Calculations on K2Na2MgZn3P4 [Fmm2] (+1% uniaxial strain along [100]) with DFT (LDA) yield a V/N of 20 Å³ per atom.
With DFT-PBEsol, we obtain for CaMgSe2 [Cmcm] a V/N of 25 Å³ per atom.
Calculations on NbRu5 [Cmmm] with r²SCAN+rVV10 yield a V/N of 14 Å³ per atom.
With PET-MAD-S 1.6+D3(BJ) (machine-learned potential), we obtain for NaLi2TlI4 [Cmmm] a V/N of 33 Å³ per atom.
Calculations on Y6AsPS4 [C2/m] with r²SCAN+D3(BJ) yield a V/N of 22 Å³ per atom.
Calculations on V4GaGe [P4/mmm] (+1% (001) biaxial strain) with DFT-r2SCAN yield a V/N of 14 Å³ per atom.
Calculations on TiNb3C2 [P3m1] with DFT-HSE06 yield a V/N of 14 Å³ per atom.
Calculations on Ba3OTe2 [P-3m1] with MACE-MPA-0 (machine-learned potential) yield a V/N of 36 Å³ per atom.
With DFT-HSE06, we obtain for NaAg3Li2Sb2 [P3m1] a V/N of 21 Å³ per atom.
With DFT-PBEsol, we obtain for Rb2GeAs2 [Ibam] a V/N of 33 Å³ per atom.
Calculations on ordered Cd0.75Zn0.25S0.75Te0.25 [P3m1] (+3% (0001) biaxial strain) with DFT-PBEsol yield a V/N of 26 Å³ per atom.
Calculations on Ag2GeMoN4 [I-4] with DFT-HSE06 yield a V/N of 14 Å³ per atom.
Calculations on Ba2TaSnO6 [P4/mmm] (-1.5% axial strain in the [110] direction) with DFT-PBEsol yield a V/N of 14 Å³ per atom.
With vdW-DF3-opt2, we obtain for BN [F-43m] a V/N of 6 Å³ per atom. Experimentally, it has a volume of 5.91 Å³/atom (diffraction).
With DFT (LDA), we obtain for SnPbCl2I2 [P-1] a V/N of 32 Å³ per atom.
Calculations on LiYCl4 [C2/m] (+1% axial strain in the [010] direction) with r²SCAN+D3(BJ)-ATM yield a V/N of 25 Å³ per atom.
With PET-OMat-S+D3(BJ) (machine-learned potential), we obtain for MgScNO [P4/mmm] (at 3 GPa) a V/N of 10 Å³ per atom.
With DFT-PBEsol, we obtain for PbZn3S2Te2 [R3m] a V/N of 26 Å³ per atom.
Calculations on W2Ti3C5 [P-6m2] with DFT-PBEsol yield a V/N of 10 Å³ per atom.
Calculations on ordered Cs0.5Na0.5Cl [P4/nmm] with DFT-r2SCAN yield a V/N of 33 Å³ per atom.
Calculations on Gd3ScO [Pm-3m] (at 1.5 GPa) with DFT-PBEsol (remark: not the ground state) yield a V/N of 22 Å³ per atom.
With DFT-r2SCAN, we obtain for Cs2SeCl4Br2 [I4/mmm] (-3% biaxial strain in the (001) plane) a V/N of 32 Å³ per atom.
Calculations on ordered ZnYCuAs1.5P0.5 [Cm] (-2% (001) biaxial strain) with DFT-PBEsol yield a V/N of 18 Å³ per atom.
With DFT-PBEsol, we obtain for AgCu5 [P4/mmm] a V/N of 12 Å³ per atom.